Calculated properties

rVV10 gives VTiMo₂Te₈ (space group Pmm2) a total magnetic moment per atom of 0.1 μ_B/atom.

HSE06+D3(BJ) gives ordered AuBr₀.₅I₀.₅ (space group P-42₁m) (under uniaxial strain of +1% in the [110] direction) (remark: doubtful: it relaxed to a cell whose proportions differ from the given one's by over 8%) a calculated energy gap of 2.7 eV.

LDA predicts that Al5Ge3 (space group P1) (remark: doubtful: it includes the strain energy of another functional's geometry) has a formation energy from the elements of 0.1 eV atom⁻¹.

LDA gives Ti3SnH (space group Pm-3m) a formation energy from the elements of -0.5 eV atom⁻¹.

HISS gives TaNbNi (space group P4/nmm) a N(E) within ~0.4 eV of EF of 0.647 states/eV per atom.

r²SCAN+D3(BJ) gives KCN (space group Pmmn) ([001]–[100] shear strain: +2.25%) an E(ε) − E(0) of 0.124 meV atom⁻¹ and a stress in shear of 0.059 GPa.

MS0 predicts that TaNbPd2 (space group P4/mmm) has a N(E) within ~0.2 eV of EF of 0.713 states/eV per atom.

LDA predicts that CoSnSi (space group F-43m) (remark: without LO-TO splitting) has a top zone-centre optical mode of 247 cm⁻¹.

HSE06 gives chalcopyrite AgAlS₂ a V/N of 21 Å³ per atom. In experiments on it, the volume is 20.80 Å³/atom (diffraction).

r²SCAN+D3(BJ)-ATM predicts that Ba2La2O2Se3 (space group C2/m) has a direction-averaged optical dielectric constant of 4.976 and a static refractive index n(0) averaged over directions of 2.231.

rVV10 gives 1T-NbSe2 (space group P-3m1) a V/N of 23 Å³ per atom. Measurements on NbSe2 (P-6m2) find a volume of 21.56 Å³/atom (diffraction).

LDA predicts that ordered PbSe₀.₆Te₀.₄ (space group Immm) (at 1 GPa) has a V/N of 29 Å³ per atom.

HSE06 predicts that Cu3HgAl8 (space group Pm-3m) has a calculated energy gap of 0.0 eV.

rVV10 predicts that HfPt₂Te₆ (space group R-3) has a lowest Γ-point phonon frequency excluding acoustic modes (imaginary reported as negative) of -50.19 cm⁻¹.

HSE06 predicts that RhAsSe (space group P213) has a calculated minimum direct energy gap of 1.968 eV.

PET-MAD-S 1.6 (machine-learned potential) gives TaZr2Si3C6 (space group P3m1) a lowest Γ-point phonon frequency excluding acoustic modes (imaginary reported as negative) of 31.60 cm⁻¹.

PBEsol+D3(BJ) predicts that MgPb₂I₆ (space group C2/m) has an electron effective mass of 0.38 m₀.

r²SCAN+D4 predicts that Zn3Al (space group C2/m) (-2% biaxial strain in the (010) plane) (remark: doubtful: the k-mesh, or the interpolation on it, may be too coarse) has an E(ε) − E(0) of 4.322 meV atom⁻¹ and a mean in-plane stress σ∥ (positive = tensile) of -1.776 GPa.

PET-OMat-S+D3(BJ) (machine-learned potential) gives Zn₂SiGeSe₆ (space group R3) (under uniaxial strain of +1.5% in the [0001] direction) (remark: without LO-TO splitting) a top zone-centre optical mode of 351 cm⁻¹.

HSE06 predicts that CdZn₃S₃Te (space group P3m1) has a calculated minimum direct energy gap of 0.353 eV.

PBEsol predicts that NaLiCd₂I₆ (space group Cm) has an electron effective mass of 0.29 m₀.

LDA gives CdAlAsSe (space group R3m) a calculated energy gap of 1.0 eV.

r2SCAN gives ZrNiB4 (space group Cmmm) a N(E) within ~0.4 eV of EF of 0.295 states/eV per atom.

r2SCAN predicts that YPd (space group Cmcm) (on the lattice of YNi) has an avg. NN distance rNN of 2.771 Å and an average nearest-neighbor distance at the 9-coordinate Pd site of 2.859 Å.

r2SCAN predicts that Tl₂HgSiSe₄ (space group I-42m) ([110]–[001] shear strain: +1.2%) has an E(ε) − E(0) of 0.101 meV atom⁻¹ and a stress in shear of 0.100 GPa.

r²SCAN+rVV10 gives PtPbBiO₆ (space group P312) (+2.4% (0001) biaxial strain, out-of-plane dimension fixed) a N(E) within ~0.2 eV of EF of 0.379 states/eV per atom.

LDA gives Al₆PSb₅ (space group Pmm2) an electron effective mass of 0.19 m₀.

PBEsol predicts that PtIr₃ (space group Cmmm) has a calculated energy gap of 0.0 eV.

BEEF-vdW predicts that MgCd₃Hg₂S₆ (space group P3m1) (under uniaxial strain of -0.8% in the [11-20] direction) has a calculated energy gap of 0.5 eV.

PET-OMAD-S (machine-learned potential) gives Sr2AgZn (space group Amm2) a V/N of 30 Å³ per atom.

r2SCAN gives Rh₃PdGa₂ (space group P-3m1) a V/N of 14 Å³ per atom.

LDA predicts that Be₄ZnCdSe₆ (space group P1) has an electron effective mass of 0.18 m₀.